Calculated properties

MnFeCo (I4mm) was studied in MEAM (force field), where its bulk modulus equals 176 GPa.
WMo (No. 67) (biaxially strained by -2% in the (010) plane) was studied in EAM (force field) (remark: without LO-TO splitting), where its highest zone-center phonon frequency equals 293 cm-1.
FeO (No. 131) was studied in CHGNet 0.3.0 (machine-learned potential) (remark: not the ground state), where its energy relative to the rocksalt structure equals 136.4 meV/atom.
Within r2SCAN meta-GGA, Hf₂NbSiO₈ (No. 115) (P = 1.5 GPa) is found to have a calculated band gap of 0.0 eV.
C (No. 148) was studied in RPBE, where its volume equals 6 Å³/atom. When C (Fd-3m) is measured, the volume is 5.67 Å³/atom (313 K, diffraction).
Within PET-MAD-S 1.6 (machine-learned potential), Sc₂PbS₄ (No. 62) (biaxially strained by +2.4% in the (001) plane) is found to have a volume of 22 Å³/atom. As measured, unstrained Sc2PbS4 (Pnma) has a volume of 21.40 Å³/atom (diffraction).
Li₂PbGeS₄ (No. 82) (-3% (001) biaxial strain, out-of-plane dimension fixed) was studied in PBE+D3(BJ), where its hole mass (harmonic mean over directions) equals 0.905 m_e.
InBiTe (No. 156) was studied in revPBE, where its density of states within about 0.4 eV of the Fermi level equals 0.526 states/eV per atom.
Within r2SCAN meta-GGA, orthorhombic RuB₂ (uniaxially strained by -1% along [001]) is found to have a volume of 9 Å³/atom. In the lab, unstrained RuB2 (Pmmn) shows a volume of 8.97 Å³/atom (diffraction).
Within optB86b-vdW, Si₂C₃ (No. 74) (P = 3 GPa) (remark: doubtful: the k-mesh, or the interpolation on it, may be too coarse) is found to have a density of states within about 0.2 eV of the Fermi level of 0.232 states/eV per atom.
Within r2SCAN meta-GGA, LaScAlN₃ (No. 156) is found to have a volume of 12 Å³/atom.
Co₆GeSi₅ (No. 25) (uniaxially strained by -0.75% along [001]) was studied in GGA-PBEsol, where its volume equals 11 Å³/atom.
Within r2SCAN meta-GGA, La2Ti2O7 (Cmc21) (+3% biaxial strain in the (001) plane) (remark: doubtful) is found to have a hole mass (harmonic mean over directions) of 3.478 m_e.
Within GLLB-SC, Ruddlesden-Popper Sr₂SnO₄ (No. 139) (biaxially strained by -1% in the (001) plane) is found to have a mean electron effective mass of 0.41 m_e.
1T-TiSe₂ (No. 164) (biaxially strained by -0.8% in the (0001) plane) was studied in rev-vdW-DF2, where its strain normal to the (0001) plane equals 0.510 %.
IrCoAl₂ (No. 4) was studied in DFT-LDA, where its net magnetic moment equals 0.0 μB/atom.
Cd₃HgSe₄ (No. 156) was studied in GGA-PBEsol, where its density equals 6.226 g/cm³, its mean distance to the nearest neighbour equals 2.643 Å, its lattice constant a equals 4.318 Å, its lattice constant c equals 28.20 Å and its mean distance from the Se site to its 4 nearest neighbours equals 2.644 Å.
Within r2SCAN meta-GGA, Li₄AlGa₃O₈ (No. 1) (biaxially strained by -2.4% in the (001) plane) is found to have a calculated band gap of 4.4 eV.
Within HSE06 hybrid DFT, LiAlH4 (I41/a) is found to have a calculated smallest direct gap of 4.901 eV.
SiGe (No. 25) (biaxially strained by +1.6% in the (001) plane) was studied in GFN1-xTB (tight binding), where its lowest optical phonon at the zone centre (negative if imaginary) equals 78.25 cm⁻¹.
Within DFT-LDA, Pb₄C₃Ge (No. 186) is found to have a formation energy of 1.3 eV/atom.
InGaTe2 (I4/mcm) (at 4 GPa, started as P4/ncc) was studied in GGA-PBE, where its volume equals 28 Å³/atom.
Sr₄CuCoN₄ (No. 12) (biaxially strained by -0.5% in the (001) plane) was studied in RPBE, where its volume equals 19 Å³/atom.
GaYP₂ (No. 156) was studied in DFT-LDA, where its calculated band gap equals 0.7 eV.
Li₈ZrO₆ (No. 148) ([112̄0], [11̄00] shear strain component = +5.4%) was studied in HSE06@PBE, where its calculated band gap equals 6.9 eV.
Within GFN1-xTB (tight binding), InGa2P3 (Imm2) is found to have a volume of 23 Å³/atom.
Within GGA-PBEsol, PbSnZr₂O₆ (No. 160) (remark: doubtful) is found to have a hole mass (harmonic mean over directions) of 0.982 m_e.
L21 ZnCo₂Ge (keeping the MnCo₂Ge lattice) was studied in GGA-PBEsol, where its net magnetic moment equals 0.0 μB/atom.
LiPbGe (No. 194) was studied in AM05, where its formation energy equals 0.0 eV/atom.
rock-salt LaP (Fm-3m) was studied in SevenNet-l3i5 (machine-learned potential) (remark: without LO-TO splitting), where its highest zone-center phonon frequency equals 149 cm-1.
ScCo6InN2 (P4/mmm) (-3% biaxial strain in the (001) plane) was studied in GGA-PBEsol, where its calculated band gap equals 0.0 eV.
Within WC, MnRu3 (Pmmm) is found to have a density of states within about 0.2 eV of the Fermi level of 1.108 states/eV per atom, a mean Fermi velocity of 3.872 10⁵ m/s, a spin polarisation near the Fermi level of 5.50 % and a largest spin moment on one atom of 2.141 μB.